Calculated properties

According to DFT (PBEsol), HfTiVN₃ in P3m1 has an average volume per atom of 9.7 Å^3/atom.
Measurements on SiO2 (P3221) find a volume of 13.03 Å³/atom (diffraction). At the DFT (PBE) level, silica (SiO₂) in Ima2 shows an average volume per atom of 17.8 Å^3/atom.
At the DFT (PBE) level, LiMgF₃ in Pm3̄m shows an average volume per atom of 9.6 Å^3/atom.
Experimentally, VO2 (P42/mnm) has a volume of 9.77 Å³/atom (diffraction). At the CHGNet 0.3.0 (machine-learned potential) level, rutile vanadium dioxide (remark: doubtful: it relaxed to a cell whose proportions differ from the given one's by over 8%) shows an average volume per atom of 10.3 Å^3/atom.
At the PET-OMat-S (machine-learned potential) level, ordered Sn₀.₂₅Si₀.₂₅Ge₀.₅ in P3m1 shows an average volume per atom of 26.0 Å^3/atom.
As measured, Ti (P63/mmc) has a volume of 17.66 Å³/atom (diffraction). At the DFT (PBEsol) level, Ti in Fm-3m shows an average volume per atom of 16.7 Å^3/atom.
At the DFT (PBE) level, HfZrO4 in Cmmm (+3% biaxial strain in the (001) plane) shows an average volume per atom of 13.5 Å^3/atom.
According to DFT (LDA), CoNi2Sn6 in I4/mmm has an average volume per atom of 19.2 Å^3/atom.
As measured, Sb2O3 (Pccn) has a volume of 16.50 Å³/atom (diffraction). At the DFT (PBEsol) level, valentinite (antimony trioxide) shows an average volume per atom of 16.2 Å^3/atom.
In the lab, MnO2 (P42/mnm) shows a volume of 9.25 Å³/atom (diffraction). At the DFT (PBEsol) level, manganese dioxide (MnO₂) in Pa3̄ shows an average volume per atom of 8.5 Å^3/atom.
According to MACE-MPA-0 (machine-learned potential), Ruddlesden-Popper strontium orthostannate in I4/mmm has an average volume per atom of 15.3 Å^3/atom.
According to PBE+U, colquiriite-type LiCaVF₆ has an average volume per atom of 13.0 Å^3/atom.
At the GFN1-xTB (tight binding) level, ZrSi₅N₈ in I4̄ shows an average volume per atom of 11.0 Å^3/atom.
At the DFT (PBE) level, SmNi9Ga2 in R-3m shows an average volume per atom of 13.1 Å^3/atom.
According to PET-OMAD-S+D3(BJ) (machine-learned potential), ordered GaSe₀.₁₂₅S₀.₈₇₅ in P3m1 has an average volume per atom of 20.6 Å^3/atom.
Experimentally, InP (F-43m) has a volume of 25.41 Å³/atom (diffraction). According to SCAN, indium phosphide (InP) in P4/mmm has an average volume per atom of 21.5 Å^3/atom.
According to SevenNet-l3i5 (machine-learned potential), Sr3Ir2O7 in Ccce (-1% uniaxial strain along [100]) has an average volume per atom of 13.6 Å^3/atom.
At the optB88-vdW level, ordered Cs₀.₅Rb₀.₅CuHfN₂ in I4̄2m shows an average volume per atom of 19.1 Å^3/atom.
When unstrained Mo4GaSe8 (F-43m) is measured, the volume is 20.20 Å³/atom (100 K, diffraction). According to DFT (PBEsol), cubic Mo₄GaSe₈ (-1.6% biaxial strain in the (001) plane) has an average volume per atom of 19.6 Å^3/atom.
According to DFT (PBE), KLaNb₂O₆ in P4/mmm has an average volume per atom of 13.3 Å^3/atom.
Experiment gives unstrained NaNbS2 (P63/mmc) a volume of 17.81 Å³/atom (diffraction). At the DFT (PBE) level, NaNbS₂ in P6₃/mmc (+3% biaxial strain in the (10-10) plane) shows an average volume per atom of 18.9 Å^3/atom.
At the DFT (r2SCAN) level, ordered PbSe₀.₈₇₅Te₀.₁₂₅ in C2/m shows an average volume per atom of 30.1 Å^3/atom.
In experiments on CaTiO3 (Pnma), the volume is 11.18 Å³/atom (diffraction). According to DFT (PBEsol), calcium titanate (CaTiO₃) in P4mm (remark: doubtful: it relaxed to a cell whose proportions differ from the given one's by over 8%) has an average volume per atom of 11.7 Å^3/atom.
At the DFT (PBEsol) level, Ta₂Ru₂Ni₃Si₈ in R3m (+0.5% biaxial strain in the (0001) plane) shows an average volume per atom of 14.7 Å^3/atom.